* strontium orthostannate in P21/c: PBE0 calculated min. direct gap 4.817 eV [experiment: Sr2SnO4 (Cmce): optical gap = 4.6 eV (roughly, at an unstated temperature, by optical absorption)]
* Na2ScH5 in P4/mmm: SCAN calculated min. direct gap 1.875 eV
* Cd5Zn2Se3Te4 in R3m, shear strain of +2.25% between the [1-100] and [11-20] directions: r2SCAN meta-GGA calculated min. direct gap 0.576 eV
* beta-tin monosulfide in Cmcm: SCAN+rVV10 calculated min. direct gap 0.925 eV [experiment: SnS (orthorhombic, Pnma): smallest direct gap = 1.3 eV (bulk)]
* KNaPH in P3m1, +3% strain applied along the [11-20] axis: HSEsol calculated min. direct gap 1.962 eV, hole eff. mass (directional harmonic avg.) 1.088 m0
* SrTaCl7 in P21/m: r2SCAN meta-GGA calculated min. direct gap 2.665 eV
* AgHgSI in Pmma, biaxially strained by +1.6% in the (001) plane: GGA-PBEsol (remark: doubtful: it relaxed to a cell whose proportions differ from the given one's by over 8%) calculated min. direct gap 1.303 eV
* AgAuN2O6 in P2: HSE06 hybrid DFT calculated min. direct gap 2.883 eV
* Ag4Cd2SnGeS8 in Pm, 4.5 GPa: GGA-PBEsol calculated min. direct gap 0.489 eV
* C11H12FIN4O3 in P1, at 1 GPa: HSE06+D3(BJ) calculated min. direct gap 3.975 eV, hole eff. mass (directional harmonic avg.) 2.101 m0
* Cd5ZnS4Te2 in P3m1: GAM (remark: doubtful: the gap is so narrow that the bands may be crossed or inverted) calculated min. direct gap 0.017 eV
* Li4H16Sb3PC4O12 in P1: HSE06+D3 calculated min. direct gap 5.116 eV
* K3In2Br5 in I4/mmm, biaxially strained by -1.2% in the (100) plane: HSE06 hybrid DFT calculated min. direct gap 2.321 eV
* Mg2PbHg4Se7 in R3m, 1 GPa: GGA-PBEsol (remark: doubtful: the gap is so narrow that the bands may be crossed or inverted) calculated min. direct gap 0.114 eV
* TlGeSbBr6 in P312: HSE06 hybrid DFT calculated min. direct gap 2.798 eV
* In3Al2As5 in R3m: HSE06 hybrid DFT calculated min. direct gap 1.111 eV, median energy of optical transitions 4.593 eV
* Be2Cd3SSe4 in I-4m2, constrained to the Be2Zn3SSe4 lattice: GW (G0W0 from r2SCAN) calculated min. direct gap 2.499 eV
* InGaPAs in Cm: HSE06@PBE calculated min. direct gap 0.801 eV
* In2Si2O7 in Fd-3m, +1.8% shear strain between [001] and [110]: DD-r2SCANH calculated min. direct gap 5.372 eV
* H2CdF4 in C2/m, at 5 GPa: TASK calculated min. direct gap 7.439 eV
* zirconia in Pca21, biaxially strained by +3% in the (010) plane: r2SCAN meta-GGA calculated min. direct gap 4.439 eV [experiment: unstrained ZrO2 (monoclinic, P21/c): smallest direct gap = 5.3 eV (electron energy loss spectroscopy)]
* SiGe5O12 in Cm, 6 GPa: GW (G0W0 from HSE06) calculated min. direct gap 7.355 eV
* In5Ga3Te8 in P3m1: GGA-PBEsol calculated min. direct gap 0.268 eV
* Ca6SnSiO2 in P4/mmm: HSE06 hybrid DFT calculated min. direct gap 0.438 eV